Calculated properties

crystal & space group & system & theory & atomic volume [A^3/atom] & measured \\
\hline
NaLiNb2O6 & R3 & - & MACE-MPA-0 (machine-learned potential) & 12.0 & - \\
ordered MgS0.25Se0.25Te0.5 & Pmm2, orthorhombic & - & PET-OMAD-S (machine-learned potential) & 28.5 & - \\
ordered Mg0.5Cd0.5S0.5Se0.5 & Pmm2, orthorhombic & +1% uniaxial strain along [010] & CHGNet 0.3.0 (machine-learned potential) & 26.7 & - \\
Pb3SeSnTe3 & P4/mmm, tetragonal & +0.5% uniaxial strain along [110] & PET-OMAD-S (machine-learned potential) & 31.8 & - \\
Pb2SSe & C2/m & - & PBEsol & 27.0 & - \\
ordered Mn3Sn0.5Ge0.5C & P4/mmm, tetragonal & - & MACE-MPA-0 (machine-learned potential) & 11.9 & - \\
InAlSb2 & R-3m & - & PET-OMAD-S (machine-learned potential) & 25.2 & - \\
Mg7Nb4V2 & R-3m, rhombohedral & - & PBE & 18.5 & - \\
Ba2S3Zn & Pnma, orthorhombic & -1% biaxial strain in the (001) plane & PBE & 27.2 & unstrained Ba2S3Zn (Pnma): volume = 26.74 Å³/atom (diffraction) \\
ordered Si0.5Sn0.5 & Pmma, orthorhombic & - & PBEsol & 21.4 & - \\
B2 HgLa & - & - & PBE & 30.2 & volume = 28.85 Å³/atom (diffraction) \\
ordered In0.75Ga0.25N & Pm, monoclinic & - & r2SCAN+SOC & 14.5 & - \\
Cd2Pb2S5Sn & R3m, rhombohedral & - & PET-OMAD-S (machine-learned potential) & 22.8 & - \\
Li6PBi & P-6m2 & +1.5% biaxial strain in the (0001) plane & PBEsol & 18.3 & - \\
LiAlNb2O6 & Pmm2 & at 2 GPa & PBEsol & 11.2 & - \\
CGe3Si3Sn & Cm, monoclinic & +1% biaxial strain in the (100) plane & GFN1-xTB (tight binding) & 20.8 & - \\